Simulation summary

Task: estimate the r2SCAN meta-GGA result for orthorhombic BaGa2Te4 in Cccm, No. 66 (at the lattice parameters of SrGa2Te4).
Answer: harmonic mean of the directional hole effective masses 0.582 mₑ

Task: estimate the r2SCAN meta-GGA result for monoclinic ordered Sn0.45Ge0.15Si0.4 in C2, No. 5 (uniaxial strain ∥ [001]: +1%) (remark: doubtful: the gap is so narrow that the bands may be crossed or inverted).
Answer: computed smallest direct gap 0.051 eV

Q: What does DFT (PBEsol) give for antifluorite Mg2Ge in Fm-3m, No. 225 (at the lattice parameters of Mg2Si)?
A: The longitudinal sound speed in the polycrystalline material is 6.035 km s⁻¹, the S-wave velocity of the polycrystalline material is 3.749 km s⁻¹ and the Debye temperature (elastic) is 445.4 K.
As measured, unstrained Mg2Ge (Fm-3m) has a Debye temperature of 492 K (from elastic constants measured by sound velocities at 80-300 K).

Q: What does PET-OMat-S+D3(BJ) (machine-learned potential) give for rhombohedral Cd5Be2S6Se in R3m, No. 160?
A: The V/N is 22.2 A^3/atom.

Q: What does DFT (PBEsol) give for trigonal SrCoGaO6 in P312, No. 149?
A: The computed VBM–CBM gap is 0.00 eV.

Task: estimate the BEEF-vdW result for LuBiO4 in I41/a.
Answer: conduction-band effective mass 0.26 mₑ

Task: estimate the DFT-LDA result for a two-dimensional (2D) nanosheet of ordered BiOCl0.5Br0.5 (under an in-plane biaxial strain of +1%) (remark: without LO-TO splitting).
Answer: top zone-centre optical mode 514 cm-1

Q: What does DFT (PBEsol) give for tetragonal SiPd2 in I4/mmm, No. 139 (remark: doubtful)?
A: The Fermi velocity averaged over the Fermi surface is 7.907 10⁵ m/s.

Task: estimate the GW (G₀W₀@PBE) result for monoclinic MgZn2Cl6 in C2/m, No. 12.
Answer: computed smallest direct gap 6.703 eV

Q: What does HSE06 hybrid DFT give for wurtzite-stannite Cu2CdGeS4 in Pmn2_1, No. 31?
A: The computed smallest direct gap is 1.786 eV.
In the lab, Cu2CdGeS4 (Pmn21) shows a band gap of 2.05 eV (orthorhombic).

Q: What does PET-OMat-S (machine-learned potential) give for tetragonal EuMnAlIn2 in P4/mmm, No. 123 (remark: without LO-TO splitting)?
A: The top zone-centre optical mode is 426 cm-1.

Task: estimate the r2SCAN meta-GGA result for tetragonal Pb3CdSSe3 in P4mm, No. 99 ((001) biaxial strain, ε∥ = +1%, ε⊥ = 0).
Answer: E(ε) − E(0) 2.090 meV atom⁻¹ and direction-averaged in-plane stress σip (positive for tension) 1.320 GPa